First-principles data

We ran HISS on ZrNbTiN3 (P6_322, No. 182) and found that its cell volume per atom is 10.9 Å3/atom.
We ran rev-vdW-DF2 on SrHfF6 (Fm-3m, No. 225) (R-3 symmetry prior to optimization) and found that its cell volume per atom is 21.8 Å3/atom. In the lab, SrHfF6 (P21/c) shows a volume of 15.94 Å³/atom (293 K, diffraction).
We ran r2SCAN meta-GGA on KTl2InBr4 (P2/m, No. 10) and found that its cell volume per atom is 36.8 Å3/atom.
We ran r2SCAN meta-GGA on AgHg2BSe4 (I-4, No. 82) (biaxially strained by -1.6% in the (001) plane) and found that its cell volume per atom is 23.9 Å3/atom.
We ran r2SCAN+rVV10 on MoO3 (P4/ncc, No. 130) and found that its cell volume per atom is 13.3 Å3/atom. Experimentally, MoO3 (Pnma) has a volume of 12.69 Å³/atom (diffraction).
When Mg2GeSiP4 (I-4, No. 82) is calculated with PET-OMat-S (machine-learned potential), the cell volume per atom is 21.9 Å3/atom.
When TaP (I4_1md, No. 109) (-0.8% uniaxial deformation along [110]) is calculated with DFT (PBEsol), the cell volume per atom is 15.4 Å3/atom.
We ran DFT (PBEsol) on CGeSi8 (R3m) and found that its cell volume per atom is 18.3 Å3/atom.